Simulation summary

InGa3O6 in Cm, at 3 GPa / HSE06@PBE / computed lowest direct bandgap 3.555 eV [experiment: In0.5Ga1.5O3 (alloy, monoclinic beta-Ga2O3 type (dominant), C2/m): band gap = 4.55 eV (film)]
Ta$_{2}$S$_{5}$ in No. 10, at 3 GPa / HSE06 / computed bandgap energy 0.00 eV
Mo$_{4}$S$_{3}$Se$_{3}$Te$_{2}$ in No. 156 / LDA (remark: doubtful: it includes the strain energy of another functional's geometry) / formation enthalpy -0.75 eV per atom
ZnReS$_{4}$ in No. 10 / PBEsol / minimum first-shell distance around Re 2.327 angstrom / longest Re bond length in the first coordination shell 2.362 angstrom
Cd$_{6}$S$_{5}$Se in No. 156 / HSE06@PBE / computed bandgap energy 1.63 eV
LiAgGa$_{2}$O$_{4}$ in No. 156, -1.2% uniaxial strain along [0001] / PBEsol / V/N 11.9 Å3/atom
Al$_{2}$AsP in No. 216 / PBEsol / V/N 21.7 Å3/atom
ZrSiC$_{2}$ in No. 156 / r2SCAN / cell parameter a 3.316 angstrom / lattice parameter c 16.80 angstrom / D$_{calc}$ 4.462 g/cc / mean distance to the closest neighbouring atom 1.995 angstrom